{"formula": "SrSn2Cl6", "sg": "Pnma", "xc": "r2SCAN+rVV10", "volume [Å³/atom]": 25.5}
{"formula": "Mg6Al6As8S15", "sg": "P2/m", "xc": "r2SCAN+rVV10", "volume [Å³/atom]": 21.2}
{"formula": "CaSiH", "sg": "R-3m", "xc": "r2SCAN+rVV10", "volume [Å³/atom]": 17.5}
{"formula": "TlF (thallium fluoride)", "sg": "P4_2/m", "xc": "r2SCAN+rVV10", "volume [Å³/atom]": 20.8, "lab value": "TlF (Pma2): volume = 20.52 Å³/atom (diffraction)"}
{"formula": "SrS3 (strontium trisulfide)", "sg": "P-42_1m", "xc": "DFT (r2SCAN)", "volume [Å³/atom]": 22.6}
{"formula": "MoMgTe2Cl2", "sg": "P3m1", "xc": "rev-vdW-DF2", "volume [Å³/atom]": 24.4}
{"formula": "GeAs (germanium arsenide)", "sg": "R3m", "xc": "r2SCAN+rVV10", "volume [Å³/atom]": 24.1}
{"formula": "AgLiO", "sg": "I4/mmm", "xc": "r2SCAN+rVV10", "volume [Å³/atom]": 13.0}